DFT results

* RaSb2O6 (space group P-31m): r²SCANh calculated band gap 4.41 eV
* CaZn2Bi2 (space group P-3m1): HSE12s density of states within about 0.2 eV of the Fermi level 0.024 states/eV per atom
* Mo2WCo5Ni4 (space group Pmm2), pressure: 6 GPa: TM density of states within about 0.4 eV of the Fermi level 1.128 states/eV per atom
* Hf4NbC4 (space group I4/m), -2% biaxial strain in the (001) plane: GGA-PBEsol volume 12.9 Å³ per atom
* BaRhSi (space group P213), (110) biaxial strain, ε = -2%: CHGNet 0.3.0 (machine-learned potential) volume 24.5 Å³ per atom
* MgZnW2O8 (space group P2): GGA-PBEsol hole mass (harmonic mean over directions) 2.269 m_e, shear modulus (Hill average) 62.49 GPa, Young's modulus (Hill average) 164.9 GPa, Poisson's ratio (Hill average) 0.319, longitudinal speed of sound in a polycrystal 5.646 km/s
* MgZr4N5 (space group I4/m): r²SCAN formation energy -1.83 eV per atom
* PdSn6 (space group P4/mmm): HSE12s+SOC calculated band gap 0.00 eV
* Co2Pt2Cu3 (space group C2/m), +1.5% biaxial strain in the (001) plane: HSE magnetic moment 0.70 μB per atom
* HfGe3O8 (space group P-1), ordered, space group P-1, 41% unlike pairs: optB86b-vdW calculated band gap 2.75 eV
* Cu2Te (space group Cmcm), (010) biaxial strain, ε = -2%: HSE06+D3(BJ) density of states within about 0.2 eV of the Fermi level 0.323 states/eV per atom
* Fe5Pt4Co (space group Pmmm): MACE-MPA-0 (machine-learned potential) formation energy -0.17 eV per atom
* Te3As4 (space group R-3m): BEEF-vdW (remark: doubtful: the k-mesh, or the interpolation on it, may be too coarse) density of states within about 0.4 eV of the Fermi level 0.201 states/eV per atom
* Ga4AlAsBi4 (space group Imm2): PET-OMat-S (machine-learned potential) (remark: without LO-TO splitting) highest zone-center phonon 290 cm⁻¹
* V3Ru4Zn (space group R-3m): PET-OMat-S (machine-learned potential) bulk modulus 225 GPa
* C8H20AuF6N4P (space group C2/m), at 3 GPa: r²SCAN+D3(BJ) volume 7.9 Å³ per atom; vs expt.: C8H20AuF6N4P (C2/m) at ambient pressure: volume = 9.40 Å³/atom (90 K, diffraction)